Crystal	Symmetry	Case	Method	Remark	Result	observed
Ni2SiGe	Pmc21	-	DFT (PBE)	-	lattice constant a 3.404 Å; lattice constant b 5.754 Å; lattice constant c 5.299 Å; density 6.979 g/cm³; mean distance to the nearest neighbour 2.318 Å; shortest distance between two atoms 2.290 Å	-
Ga2AlN3	Imm2	(010) surface, 14.2 Å film	DFT (PBEsol)	-	surface energy 1.95 J/m²	-
CNTi2	R-3m	neutral nitrogen vacancy, 32 atoms per supercell, pure elements as reference	r2SCAN+rVV10	doubtful: it includes the strain energy of another functional's geometry	formation energy 3.35 eV	-
ordered ZnTe0.5Se0.5	P-4m2	-	DFT (PBEsol)	-	highest zone-centre vibration of the computed cell 195.8 cm⁻¹; energy of mixing from ZnTe and ZnSe in the F-43m structure 22.85 meV/atom	-
N3Ti2Zr	P-3m1	substitutional tantalum on the zirconium site, on 1 of 4 sublattice sites	DFT (PBE)	-	density of states within about 0.4 eV of the Fermi level 0.400 states/eV per atom	-
Hf2Se3Te3Zr	Cm	-	DFT-LDA	-	density of states within about 0.2 eV of the Fermi level 0.239 states/eV per atom	-
skutterudite-type NiSb3	-	-	AM05	-	density of states within about 0.4 eV of the Fermi level 0.523 states/eV per atom	-
ordered Cs2Te0.5Se2.5	Cm	-	MACE-MPA-0 (machine-learned potential)	-	volume 41.9 Å³ per atom	-
β-Mg2Si	-	-	RPBE	doubtful: it includes the strain energy of another functional's geometry	formation energy -0.15 eV per atom	formation enthalpy = -67 kJ/mol
S5SeSn2Ta	Cm	ultrathin sheet, 1 ML	PBE+D3(BJ)	-	formation energy -0.59 eV per atom	-
ordered Zr0.5Hf0.5N (110)	P4/mmm	11.3 Å thick layer	r2SCAN meta-GGA	-	theoretical band gap 0.00 eV	-
H3OF	Pnma	sheet, 1 layer	PBE+D3(BJ)	-	height between the outermost atoms 1.780 Å; lattice constant a 4.125 Å; lattice constant b 6.764 Å	-
Li4SiGeO6	Cm	-	MACE-MPA-0 (machine-learned potential)	-	shear modulus (Hill average) 46.55 GPa; Young's modulus (Hill average) 115.7 GPa; highest zone-centre vibration of the computed cell 961.6 cm⁻¹; energy of mixing from Li2GeO3 and Li2SiO3 in the Cmc21 structure 1.032 meV/atom; Poisson's ratio (Hill average) 0.243; longitudinal speed of sound in a polycrystal 6.865 km/s	-
ordered Zr0.5Ti0.5AlSb	F222	neutral zirconium vacancy, simulation box of 36 atoms	DFT (PBE)	-	density of states within about 0.4 eV of the Fermi level 0.545 states/eV per atom	-
GeMoSi	I4mm	substitutional lead on the germanium site, on 1 of 9 sublattice sites	DFT-LDA	-	density of states within about 0.4 eV of the Fermi level 0.214 states/eV per atom	-
In3GaN3As	Cm	under +1% of biaxial strain in the (11-20) plane (on the ordered crystal's own axes)	DFT (PBE)	-	theoretical gap between filled and empty levels 0.000 eV	-
AlGeNa (100)	P4/nmm	12.4 Å thick layer	optB86b-vdW	doubtful: it includes the strain energy of another functional's geometry	surface energy 0.68 J/m²	-
ordered In0.25Ga0.75Te	I-42m	-	r2SCAN meta-GGA	doubtful: it includes the strain energy of another functional's geometry	formation energy -0.24 eV per atom	-
BLi3N2	P42/mnm	substitutional silicon on the boron site, on 1 of 4 sublattice sites	HSEsol	-	theoretical widest gap near the Fermi level 1.208 eV; theoretical gap between filled and empty levels 1.208 eV; net spin moment of the cell 1 μB; largest spin moment on one atom 0.148 μB	-
Si4TaTi	P21/m	-	DFT (PBE)	-	density of states within about 0.4 eV of the Fermi level 0.417 states/eV per atom	-
ordered Cd0.4Zn0.6S (11-20)	R3m	5.9 Å thick layer	AM05	-	electron affinity 3.56 eV	-
Ge2IrNiPd2 (001)	P-4m2	19.1 Å thick layer	r2SCAN meta-GGA	doubtful: it includes the strain energy of another functional's geometry	surface energy 1.36 J/m²	-
PbCdTe2	R-3m	Sb substituting for Pb, 1 in 7	DFT-LDA	-	density of states within about 0.4 eV of the Fermi level 0.190 states/eV per atom	-
4H-CSi (10-10)	P63mc	H-terminated 5.3 Å slab	DFT-LDA	-	electron affinity 2.14 eV	-